- ordered HgSe0.5Te0.5 (R3m), +2% [0001] uniaxial strain, lateral dimensions fixed: DFT (PBE) mean NN distance 2.774 Å, shortest center-to-vertex distance in the Se coordination polyhedron 2.729 Å, longest Se–X distance (X = first-shell neighbor) 2.783 Å
- Al2CuPd (P-3m1): AM05 formation energy -0.28 eV per atom
- Ni3Pt3Fe2 (Pmmm): PET-OMat-S (machine-learned potential) K0 127 GPa
- ordered In0.75Ga0.25Bi (P-43m): DFT (PBE) VRH Poisson's ratio 0.303, polycrystalline longitudinal sound velocity 2.744 km/s, transverse wave speed cT in a polycrystalline solid 1.459 km/s, Debye temperature (elastic) 143.8 K
- h-BN (P6_3/mmc), -4.5% (0001) biaxial strain, out-of-plane dimension fixed: HSE06@PBE calculated smallest valence-to-conduction band gap at the same k-point 5.293 eV [lab value: BN (hexagonal (h-BN), P63/mmc): smallest direct gap = 6.4 eV (film, 300 K, photocurrent spectroscopy)]
- Sn2AlPtLa2 (Imm2), +2.4% (001) biaxial strain, out-of-plane dimension fixed: DFT (PBE) mean NN distance 2.924 Å, shortest center-to-vertex distance in the Sn coordination polyhedron 2.648 Å, longest Sn–X distance (X = first-shell neighbor) 2.685 Å
- VMn2BiO7 (Cm), +1% biaxial strain parallel to (001): DFT (PBE) net spin moment 0.73 μ_B/atom
- LuScO3 (P2_1/m): DFT (PBEsol) static εr 19.3
- ordered Sn0.5Ge0.5O2 (Cmmm), +1.5% biaxial strain parallel to (010): rigid-ion Morse (force field) strain-induced change in total energy 9.394 meV per atom, mean in-plane stress σ∥ (positive = tensile) 9.113 GPa
- Cd4Hg4S7Se (Pm), -0.5% biaxial strain in the (001) plane: DFT (PBEsol) a 6.761 Å, lattice constant b 4.149 Å, cell parameter along the c axis 14.51 Å, mass per unit volume 6.344 g/cm^3, mean NN distance 2.536 Å, shortest center-to-vertex distance in the Hg coordination polyhedron 2.528 Å
- Sn2CdSSe2 (P3m1): DFT (PBEsol) GH 24.83 GPa, VRH Young's modulus 65.82 GPa, elastic constant C11 96.35 GPa, elastic constant C12 45.62 GPa, elastic constant C13 50.04 GPa, elastic constant C33 81.33 GPa
- CrIn2RbF10 (Pmma): PBE+U largest local spin magnetic moment μ_spin 2.920 μ_B
- Sn6NiCo2 (P-3m1): SevenNet-0 (machine-learned potential) lowest optical phonon frequency at Γ (imaginary shown as negative) 49.16 cm⁻¹
- CdAu (P6_3/mmc): DFT (PBE) (remark: without LO-TO splitting) highest phonon wavenumber at q = 0 (without LO–TO splitting) 165 cm⁻¹
- TiBr2, 2D slab, uniaxial Δa/a0 = -1.2%, with a the shortest lattice vector: r2SCAN+rVV10 ionization energy 4.65 eV
- GaIn2Se2S, 2D slab, uniaxial Δa/a0 = +0.75%, with a the shortest lattice vector: DFT (PBEsol) electron affinity χ 4.49 eV